Computed values

| Crystal | Symmetry | Case | measured | Theory | Mean atomic volume [Å3/atom] |
|---|---|---|---|---|---|
| fluorite-type PtSn$_{2}$ | Fm-3m, no. 225 | +1.5% uniaxial strain parallel to [111] | unstrained PtSn2 (Fm-3m): volume 22.19 Å³/atom (diffraction) | MACE-MPA-0 (machine-learned potential) | 23.6 |
| cubic H$_{2}$La | - | (001)-plane biaxial strain: -1% | unstrained H2La (Fm-3m): volume 15.09 Å³/atom (diffraction) | DFT (PBEsol) | 14.5 |
| AlInP$_{2}$ | P-4m2, no. 115 | +0.8% uniaxial strain parallel to [110] | - | DFT (PBE) | 23.5 |
| IrO2 | P42/mnm | - | volume 10.68 Å³/atom (diffraction) | PET-MAD-S 1.6 (machine-learned potential) | 10.6 |
| ILi | Fm-3m, no. 225 | P = 2 GPa | ILi (Fm-3m) at ambient pressure: volume 27.00 Å³/atom (diffraction) | PET-OMAD-S (machine-learned potential) | 23.8 |
| HgZnSeTe | R3m | - | - | PET-OMAD-S (machine-learned potential) | 28.3 |
| chalcopyrite-ordered As$_{2}$GaIn | - | - | - | r2SCAN meta-GGA | 25.5 |
| Be | P6$_{3}$/mmc, no. 194 | - | volume 8.11 Å³/atom (diffraction) | SevenNet-l3i5 (machine-learned potential) | 7.9 |